Within PET-OMat-S (machine-learned potential), tetragonal Ti₂Ge (I4/mcm, tetragonal) is found to have a cell volume per atom of 16.4 Å³ per atom.

tetragonal MoFePt₂ (P4/mmm, tetragonal) was studied in HISS, where its D(E) averaged from about 0.4 eV below to about 0.4 eV above E_F equals 0.319 states/eV per atom, its electron spin polarization in an energy window around E_F equals -11.45 % and its maximum site-projected spin moment equals 3.433 μB.

Within HSE06, tetragonal La₂Ni₂SnSiN₂ (P4mm, tetragonal) (1/1 superlattice) is found to have a formation energy of -0.93 eV per atom.

TiGaRuIr (R-3m) (2 + 2 superlattice) was studied in PBEsol, where its formation energy equals -0.72 eV per atom.

orthorhombic Ga₂AlInPAs₃ (Pmm2, orthorhombic) (2/2 superlattice) was studied in HSE06, where its average electron effective mass equals 0.09 m_0.

Within PBEsol, monoclinic Ag₂ScAlO₄ (P2/c, monoclinic) (2/2 superlattice) is found to have a formation energy of -2.14 eV per atom.

Within r2SCAN, hexagonal Hf₆MnInBi (P-6, hexagonal) is found to have a formation energy of -0.16 eV per atom.

Experimentally, SnO2 (P42/mnm) has a volume of 11.91 Å³/atom (diffraction). Within rev-vdW-DF2, fluorite-type SnO2 (Fm-3m) is found to have a cell volume per atom of 11.7 Å³ per atom.

Within SCAN, trigonal YLuAg₂Te₄ (P-3m1, trigonal) (1/1 superlattice) (remark: doubtful: it includes the strain energy of another functional's geometry) is found to have a formation energy of -0.95 eV per atom.

Within PBEsol, AgAuIn4 (P-6m2) (3 + 3 superlattice) (remark: doubtful: the k-mesh, or the interpolation on it, may be too coarse) is found to have a D(E) averaged from about 0.4 eV below to about 0.4 eV above E_F of 0.308 states/eV per atom.

trigonal LuScSe₂ (P-3m1, trigonal) (4/4 superlattice) was studied in PBEsol, where its cell volume per atom equals 20.6 Å³ per atom.

Within HSE06, LaNiSnN (P4/nmm) is found to have a calculated energy band gap of 0.00 eV.

tetragonal BaCaCuZn₄Ge₃ (P-4m2, tetragonal) (2/2 superlattice) was studied in r2SCAN, where its D(E) averaged from about 0.4 eV below to about 0.4 eV above E_F equals 0.308 states/eV per atom.

Within EV93, tetragonal MoWV₈ (P4/n, tetragonal) (2/2 superlattice) is found to have a D(E) averaged from about 0.4 eV below to about 0.4 eV above E_F of 1.367 states/eV per atom.

Within r2SCAN, orthorhombic LaTaFeSn₂ (Cmme, orthorhombic) (1/1 superlattice) is found to have a D(E) averaged from about 0.4 eV below to about 0.4 eV above E_F of 0.550 states/eV per atom, an electron spin polarization in an energy window around E_F of 2.38 % and a maximum site-projected spin moment of 2.958 μB.

monoclinic VAgAu (Cm, monoclinic) (1/1 superlattice) was studied in PET-OMAD-S (machine-learned potential), where its bulk modulus B equals 137 GPa.

Within LAK, monoclinic TaIr₅ (C2/m, monoclinic) (remark: doubtful: it includes the strain energy of another functional's geometry) is found to have a formation energy of -0.40 eV per atom.

Within HSE06, tetragonal Nb₂NiRu (P4/mmm, tetragonal) (1/1 superlattice) (remark: doubtful: it includes the strain energy of another functional's geometry) is found to have a formation energy of -0.19 eV per atom.

Within r2SCAN, Sr2CeZrN4 (P2/c) (2 + 2 superlattice) is found to have a directionally averaged hole effective mass (harmonic mean) of 0.738 m_0.

Within PET-OMat-S (machine-learned potential), YScN2 (P4/nmm) (2 + 2 superlattice) is found to have a polycrystalline shear modulus in the Voigt-Reuss-Hill approximation of 127.7 GPa, a polycrystalline Young's modulus (Hill) of 305.3 GPa, a Poisson's ratio ν_H in the Hill approximation of 0.195, a polycrystalline longitudinal sound velocity of 8.150 km s⁻¹, a S-wave velocity of the polycrystalline material of 5.015 km s⁻¹ and a Debye characteristic temperature from elastic data of 696.5 K.

orthorhombic V₂Ru₂CoNiPt₂ (Pmmm, orthorhombic) (1/1 superlattice) was studied in r2SCAN, where its calculated energy band gap equals 0.00 eV.

Ni2BiSb (Amm2) was studied in r2SCAN, where its D(E) averaged from about 0.4 eV below to about 0.4 eV above E_F equals 0.557 states/eV per atom.

orthorhombic Ga₄Se₄TeS (Imm2, orthorhombic) (1/1 superlattice) was studied in r2SCAN, where its average distance between S and its 2 nearest neighbours equals 2.237 Å.

monoclinic Ag₂Cd₂InGa (Pm, monoclinic) was studied in LDA, where its D(E) averaged from about 0.4 eV below to about 0.4 eV above E_F equals 0.314 states/eV per atom.